Computed values

DFT-HSE06 gives orthorhombic BaO3 (#41) (at 2.5 GPa) a min. optical phonon freq. at Γ (imag. as negative) of 46.85 cm-1.
DFT-PBEsol gives rhombohedral ZnMg5S3Se3 (#146) an average ε∞ of 4.774, a static refractive index n(0) averaged over directions of 2.185 and a birefringence (ne − no) of 0.037.
AK13 predicts that cubic AlCdIrTi (#216) has a mh* (harmonic average over directions) of 0.750 mₑ.
r2SCAN+SOC predicts that W2IrPt (P4/mmm) has an electronic density of states near the Fermi level (within about 0.2 eV) of 0.528 states/eV per atom, a Fermi velocity averaged over the Fermi surface of 4.859 10⁵ m/s and a total energy with respect to the Pmm2 structure of 42.55 meV atom⁻¹.
PET-MAD-S 1.6+D3(BJ) (machine-learned potential) predicts that ScBiSb2Se2Te4 (Pm) (remark: without LO-TO splitting) has a highest-frequency Γ mode without LO–TO splitting of 226 cm-1.
DFT-HSE06 gives monoclinic Al2SSe2 (#9) (biaxial ε∥ = -1%, (010) plane) a calculated energy band gap of 3.61 eV.
DFT-PBEsol predicts that Rb2CsIrCl6 (I4/m) has a mh* (harmonic average over directions) of 4.791 mₑ.
DFT-HSE06 predicts that monoclinic Ir3Ni5Ta4 (#12) has a heat of formation of -0.33 eV per atom.
DFT-PBEsol gives CdZn4Se4Te (R3m) (at 2 GPa) a mean atomic volume of 23.7 Å^3/atom.
DFT-PBEsol predicts that tetragonal FeK2GeTe4 (#121) (+0.5% [001] uniaxial strain) has a mean atomic volume of 31.1 Å^3/atom.
SevenNet-l3i5+D3(BJ) (machine-learned potential) predicts that hexagonal xenon (#194) (at 4.5 GPa) (remark: without LO-TO splitting) has a highest-frequency Γ mode without LO–TO splitting of 83 cm-1.
DFT-r2SCAN gives K2NiF4-type ZrBa2O4 a calculated energy band gap of 3.60 eV.
DFT-r2SCAN predicts that cubic GaPtZrLi (#216) has a heat of formation of -0.94 eV per atom.
MS-PBEl predicts that L12 TiNi3 (Pm-3m) has a mean atomic volume of 11.4 Å^3/atom. When TiNi3 (P63/mmc) is measured, the volume is 11.67 Å³/atom (diffraction).
PET-OMat-S (machine-learned potential) predicts that orthorhombic Mo4V3Ta (#47) has a modulus of rigidity (Hill average) of 53.98 GPa, a Young's modulus (Voigt–Reuss–Hill average) of 149.5 GPa, a VRH Poisson's ratio of 0.385, a speed of sound (longitudinal, polycrystalline) of 5.416 km/s, a polycrystalline transverse sound velocity of 2.341 km/s and a θD^el of 318.4 K.
DFT (LDA) predicts that YInGe2O7 (C2) (remark: doubtful: it includes the strain energy of another functional's geometry) has a heat of formation of -2.41 eV per atom.
DFT-PBEsol predicts that tetragonal InZnSc2 (#123) (+6.75% [100]/[001] shear strain) (remark: without LO-TO splitting) has a highest-frequency Γ mode without LO–TO splitting of 231 cm-1.
GFN1-xTB (tight binding) predicts that TiSi3C4 (P-4m2) has a min. optical phonon freq. at Γ (imag. as negative) of 152.1 cm-1.
DFT (LDA) predicts that tetragonal NiSrGe (#129) (remark: doubtful: it includes the strain energy of another functional's geometry) has a heat of formation of -0.52 eV per atom.
LAK gives tetragonal Ga2GeTe (#122) (remark: doubtful: it includes the strain energy of another functional's geometry) a heat of formation of -0.25 eV per atom.
DFT (LDA) predicts that ε1-tricopper germanide (#59) (biaxial ε∥ = -1.5%, (001) plane) has an electronic density of states near the Fermi level (within about 0.2 eV) of 0.282 states/eV per atom.
DFT-PBEsol predicts that trigonal Zn5MgO6 (#164) (at 12 GPa) has a min. optical phonon freq. at Γ (imag. as negative) of 76.08 cm-1, an average ε∞ of 4.791, a static refractive index n(0) averaged over directions of 2.189 and a birefringence (ne − no) of -0.023.
DFT-r2SCAN predicts that tetragonal Ga2Se5 (#87) has a CBM effective mass of 0.25 mₑ.
DFT-PBEsol predicts that trigonal Al2GaP2As (#156) (at 1 GPa) (remark: without LO-TO splitting) has a highest-frequency Γ mode without LO–TO splitting of 438 cm-1.
DFT-r2SCAN gives wurtzite MgO (P63mc) a mean atomic volume of 11.7 Å^3/atom. In the lab, MgO (Fm-3m) shows a volume of 9.34 Å³/atom (296 K, diffraction).
DFT-r2SCAN gives monoclinic Ga2HgS2Se2 (#5) (at 2 GPa) (remark: doubtful: two programs disagree under PBEsol) a min. Ga–1NN distance of 2.276 angstrom.
PET-OMat-S (machine-learned potential) gives tetragonal Cu2Ni (#139) a min. optical phonon freq. at Γ (imag. as negative) of 160.7 cm-1.
DFT-r2SCAN gives L21 InCu2Y a mean atomic volume of 17.9 Å^3/atom. In the lab, InCu2Y (Fm-3m) shows a volume of 17.98 Å³/atom (diffraction).
DFT-PBEsol gives rhombohedral Mg4BeSSe4 (#160) a heat of formation of -1.11 eV per atom.
DFT-HSE06 gives triclinic Sn2BeMgP2As2 (#1) ((001) biaxial strain, ε∥ = +3%, ε⊥ = 0) an average nearest-neighbor distance of 2.402 angstrom, a min. Be–1NN distance of 2.252 angstrom and a largest Be–ligand distance in the first coordination shell of 2.378 angstrom.
rVV10 gives CaCsSCl (R3m) (remark: without LO-TO splitting) a highest-frequency Γ mode without LO–TO splitting of 254 cm-1.
DFT (LDA) predicts that Y3Ru2Ni (P4/mmm) (-1% biaxial strain in the (110) plane) has a mean atomic volume of 18.0 Å^3/atom.